## Co2RhNi3Sc6 (Immm)
SevenNet-l3i5 (machine-learned potential) results
frequency of the lowest Γ-point optical mode (negative values denote imaginary frequencies): 78.66 cm^-1

## YSbO4 (I41/amd)
DFT-PBEsol results
remark: doubtful
hole effective mass (harmonic mean over directions): 1.748 m_0

## MgCaO2 (R-3m), under biaxial strain of -1.6% in the (0001) plane
DFT-r2SCAN results
remark: without LO-TO splitting
maximum zone-center phonon frequency (no LO-TO splitting): 544 cm^-1

## rock-salt GaTe, under +2.25% shear between [001] and [110]
DFT-HSE06 results
frequency of the lowest Γ-point optical mode (negative values denote imaginary frequencies): 71.21 cm^-1

## SiGeCl4 (Pmn21), +3% biaxial strain in (100), no Poisson relaxation
rVV10 results
frequency of the lowest Γ-point optical mode (negative values denote imaginary frequencies): 11.02 cm^-1

## Cd2MgS2Te (I-4m2)
SevenNet-l3i5 (machine-learned potential) results
formation energy per atom: -0.80 eV/atom

## SrSe (P63/mmc), on the lattice of SrTe
rVV10 results
theoretical Eg (direct): 1.792 eV
experimental value: unstrained SrSe (Fm-3m): smallest direct gap 4.47 eV (single crystal, optical spectra)

## L12 VRh3
vdW-DF3-opt2 results
formation energy per atom: -0.39 eV/atom

## MgZn3Se3Te (R3m)
PET-MAD-S 1.6 (machine-learned potential) results
formation energy per atom: -0.92 eV/atom

## Mg2GaPN4 (Pmn21), -1.6% biaxial strain in the (001) plane
DFT-r2SCAN results
unit cell dimension a: 6.046 Å
unit-cell edge length b: 5.543 Å
cell parameter along the c axis: 5.122 Å
ρ_calc: 3.973 g/cc
⟨dNN⟩: 1.773 Å
shortest N–neighbor distance in the first coordination shell: 1.639 Å

## Co2NiSi3P6 (C2)
DFT-r2SCAN results
ρ_calc: 3.736 g/cc
⟨dNN⟩: 2.180 Å
unit cell dimension a: 11.80 Å
unit-cell edge length b: 4.969 Å
cell parameter along the c axis: 7.305 Å
cell angle beta (conventional cell): 112.0 deg

## Ti2TaCu3 (P2/m)
DFT-PBEsol results
density of electronic states g(E) within roughly 0.2 eV on either side of the Fermi level: 1.040 states/eV per atom
Hill shear modulus: 43.18 GPa
Hill Young's modulus EH: 118.5 GPa
direction-averaged Drude plasma frequency: 5.670 eV
(ρλ)_avg over directions: 6.598 10⁻¹⁶ Ω m²
Poisson's ratio (Voigt–Reuss–Hill average): 0.372

## Al3NPAs (Imm2), uniaxial strain ∥ [010]: -1%
PET-OMat-S (machine-learned potential) results
lattice thermal conductivity (κxx + κyy + κzz)/3 at 300 K: 22.04 W/(m·K)
mean κ_lat of the monoisotopic crystal at T = 300 K: 22.04 W/(m·K)

## MgCdPb2As4 (I-4), lattice fixed to that of MgCdPb2P4
SevenNet-l3i5 (machine-learned potential) results
remark: without LO-TO splitting
maximum zone-center phonon frequency (no LO-TO splitting): 266 cm^-1

## SrZnSi (P63/mmc), lattice fixed to that of BaZnSi
DFT-PBEsol results
density of electronic states g(E) within roughly 0.2 eV on either side of the Fermi level: 0.334 states/eV per atom
direction-averaged Drude plasma frequency: 2.610 eV
in-plane Drude plasma frequency: 3.024 eV
Drude ħω_p (c-axis component): 1.465 eV
(ρλ)_avg over directions: 34.46 10⁻¹⁶ Ω m²
resistivity–mean free path product in the basal plane: 26.34 10⁻¹⁶ Ω m²

## K3RbZnAs2 (R3m)
PBEsol0 results
theoretical band-gap energy: 1.89 eV